BaPbHgO$_{2}$Cl$_{2}$ (#8) / DD-r2SCANH / computed lowest direct bandgap 5.181 eV
TaIr$_{2}$ (#65), -4.5% uniaxial strain along [100] / DFT (r2SCAN) / distance from Ir to its farthest first-shell neighbor 2.941 angstrom / average Poisson strain 1.665 %
C14H12O8S4 (P-1), +1% uniaxial strain along [001], other dimensions held / rVV10 / computed electronic band gap 0.74 eV
ScBiO$_{4}$ (#65), at 4 GPa / hybrid DFT (HSE06) / computed electronic band gap 2.08 eV
USn (#123) / OFR2 (remark: doubtful: it relaxed to a cell whose proportions differ from the given one's by over 8%) / ΔE$_{f}$ 0.09 eV/atom
NaBaCdP (#129) / DFT (r2SCAN) / computed electronic band gap 0.00 eV
NiAs-type BaO / revM06 / computed electronic band gap 5.40 eV [experiment: BaO (Fm-3m): band gap = 4.2 eV (single crystal)]
HfAlGe (#63) / DFT (LDA) / ΔE$_{f}$ -0.51 eV/atom
C$_{28}$H$_{22}$O$_{2}$S$_{4}$ (#14), at 1 GPa / optB88-vdW / computed lowest direct bandgap 1.256 eV
Ta$_{7}$Ni (#139), at 4.5 GPa / MS-PBEl / average volume per atom 16.5 Å3/atom
CaPbMo$_{2}$O$_{8}$ (#82) / DFT (r2SCAN) / computed electronic band gap 3.03 eV
MgNi$_{2}$Te$_{3}$ (#182) / DFT (r2SCAN) / length of lattice vector a 7.102 angstrom / lattice constant c 5.743 angstrom / mass density 6.944 g/cm3 / mean nearest-neighbour (NN) spacing 2.727 angstrom / shortest Te–neighbor distance in the first coordination shell 2.685 angstrom / distance from Te to its farthest first-shell neighbor 2.812 angstrom
Ga$_{7}$AlTeSe$_{7}$ (#156) / rev-vdW-DF2 / computed electronic band gap 0.49 eV
Cu2GeSe3 (Cc), +3.6% shear strain between [100] and [010] / hybrid DFT (HSE06) / computed electronic band gap 0.49 eV [experiment: unstrained Cu2GeSe3 (Cc): band gap = 0.81 eV (300 K, optical absorption edge)]
Mn3Fe2Co (Pm) / WC / magnetic moment per atom 1.51 μB/atom
AgGaSe2O8 (C2/m), +3.6% uniaxial strain along [001] / DFT (LDA) / computed electronic band gap 1.43 eV
Ti$_{3}$RuCoCu (#139), I4/mmm order with 100% unlike pairs / MS-PBEl (remark: doubtful: it includes the strain energy of another functional's geometry) / ΔE$_{f}$ -0.44 eV/atom
WAlO$_{4}$ (#71) / PET-MAD-S 1.6 (machine-learned potential) / average volume per atom 10.1 Å3/atom [experiment: WAlO4 (C2/m): volume = 9.78 Å³/atom (diffraction)]
In$_{2}$SnBr$_{4}$ (#12) / DFT-PBEsol (remark: doubtful) / average electron effective mass 0.60 m₀
La$_{2}$VNiO$_{6}$ (#148), -1% biaxial strain in the (0001) plane / PBEsol+DMFT (remark: not the ground state) / largest lasting magnetic moment of any d shell in the paramagnetic regime 1.831 μ_B / largest instantaneous d-shell magnetic moment 1.886 μ_B
MgGa$_{2}$S$_{4}$ (#160) / hybrid DFT (HSE06) / computed electronic band gap 1.74 eV
BaSrAgCuO$_{4}$ (#47), +1.2% shear strain between [100] and [001] / DFT (r2SCAN) / computed electronic band gap 0.00 eV
Nb$_{5}$V$_{2}$ (#166) / DFT-PBEsol / average volume per atom 16.2 Å3/atom
La$_{2}$Y$_{3}$LuO$_{9}$ (#156), -1.6% biaxial strain in the (10-10) plane / DFT-PBEsol / energy difference ΔE with respect to the unstrained lattice 2.455 meV atom⁻¹ / ⟨σ$_{∥}$⟩ (tension positive) -1.681 GPa